tetragonal Zn3InMgCa in I4/mmm, No. 139 was studied in r2SCAN, where its formation energy equals -0.11 eV/atom.
Within SOGGA, LiSrP in R-3m is found to have a formation energy of -0.83 eV/atom.
Within PBEsol, orthorhombic RuY2Si in Amm2, No. 38 is found to have a formation energy of -0.63 eV/atom.
trigonal Al3InN3P in P3m1, No. 156 was studied in RPA@r2SCAN, where its formation energy equals -0.77 eV/atom.
trigonal Ti3Hf2N4 in P-3m1, No. 164 was studied in HSE06 (remark: doubtful: it includes the strain energy of another functional's geometry), where its formation energy equals -1.64 eV/atom.
rhombohedral ordered PbZn2S2.5Se0.5 in R3m, No. 160 was studied in r2SCAN+rVV10, where its formation energy equals -0.75 eV/atom.
rhombohedral ordered ZnS0.25Te0.75 in R3m, No. 160 was studied in PBEsol, where its formation energy equals -0.45 eV/atom.
Within r2SCAN, Na2CuTaS4 in I-42m is found to have a formation energy of -1.07 eV/atom.
tetragonal ordered Ba0.5Ca0.5AgTeF in P4mm, No. 99 was studied in PET-MAD-S 1.6 (machine-learned potential), where its formation energy equals -2.14 eV/atom.
tetragonal ZnAu2Ni in I-4m2, No. 119 was studied in PBEsol, where its formation energy equals -0.11 eV/atom.
Within PBEsol, Ti2PdNi3Al2 in P-4m2 is found to have a formation energy of -0.65 eV/atom.
monoclinic Cd3SbClI2 in Pm, No. 6 was studied in r2SCAN, where its formation energy equals -0.69 eV/atom.
Within rev-vdW-DF2, WMoIrAl in Pmmm (remark: doubtful: it includes the strain energy of another functional's geometry) is found to have a formation energy of -0.23 eV/atom.
Within r2SCAN, hexagonal Al3PtZr3Ge2 in P-62m, No. 189 is found to have a formation energy of -0.82 eV/atom.
orthorhombic Al3YSi2O10 in Pnn2, No. 34 was studied in r2SCAN+rVV10, where its formation energy equals -3.23 eV/atom.
W2VSi2Ge in Cmmm was studied in PET-MAD-S 1.6 (machine-learned potential), where its formation energy equals 0.16 eV/atom.
Within MS2, rhombohedral PbGe4 in R3m, No. 160 is found to have a formation energy of 0.18 eV/atom.
Na3CuAgAuC6 in Cm was studied in optB88-vdW, where its formation energy equals 0.29 eV/atom.
Within PBEsol, monoclinic Ba4SbAs3O14 in C2/m, No. 12 is found to have a formation energy of -1.93 eV/atom.
rhombohedral AgAl3Ba2 in R-3m, No. 166 was studied in rVV10 (remark: doubtful: it includes the strain energy of another functional's geometry), where its formation energy equals -0.22 eV/atom.
Within LDA, tetragonal AlNiRuTa in P4mm, No. 99 (remark: doubtful: it includes the strain energy of another functional's geometry) is found to have a formation energy of -0.44 eV/atom.
orthorhombic ordered Mg0.5Hg0.25Zn0.25Te0.25Se0.75 in Pmm2, No. 25 was studied in r2SCAN+D3(BJ) (remark: doubtful: it includes the strain energy of another functional's geometry), where its formation energy equals -0.89 eV/atom.
monoclinic ordered CuBS0.5TeSe0.5 in C2, No. 5 was studied in revTPSS (remark: doubtful: it includes the strain energy of another functional's geometry), where its formation energy equals 0.06 eV/atom.
tetragonal potassium azide was studied in PBEsol, where its formation energy equals -0.21 eV/atom. In the lab, it shows a formation enthalpy of -1.4 kJ/mol (298 K).
Within optPBE-vdW, CsAuF6 in R-3m is found to have a formation energy of -1.68 eV/atom.
rhombohedral ZnNa4As2 in R-3m, No. 166 was studied in PBEsol, where its formation energy equals -0.38 eV/atom.
Within MS2, Cu2SiSe3 in Cmc21 (remark: doubtful: it includes the strain energy of another functional's geometry) is found to have a formation energy of -0.22 eV/atom.
AuInSb2 in P4mm was studied in r2SCAN+D3(BJ)-ATM, where its formation energy equals 0.17 eV/atom.
hexagonal GaTi2 in P63/mmc, No. 194 was studied in PBEsol, where its formation energy equals -0.44 eV/atom. As measured, it has a formation enthalpy of -117 kJ/mol (powder, 298 K, direct synthesis calorimetry).
Within vdW-DF-cx, B3AlN3As in Pm (remark: doubtful: it includes the strain energy of another functional's geometry) is found to have a formation energy of -0.61 eV/atom.
tetragonal MoZn3N4 in I-42m, No. 121 was studied in LDA, where its formation energy equals -0.63 eV/atom.
Within r2SCAN+SOC, Ta2WNb2 in I4mm is found to have a formation energy of -0.02 eV/atom.